formula, symmetry, case, functional, remark, calculated band gap Eg [eV], experiment
VHf intermetallic, Pm-3m, -, PBE, not the ground state, 0.00, -
WMo₃O₁₂ (tungsten molybdenum oxide), Pm, +2.4% axial strain along [100] at fixed cross-section, rev-vdW-DF2, -, 1.77, -
hexagonal Y₂O₃, P-3m1, -, GW (G0W0 from PBE), -, 5.89, "Y2O3 (bixbyite, Ia-3): band gap = 5.5 eV"
Li2SrTa2O7, I4/mmm, +2.4% biaxial strain in the (001) plane, r²SCAN, -, 2.65, "unstrained Li2SrTa2O7 (I4/mmm): band gap = 3.9 eV (powder, diffuse reflectance)"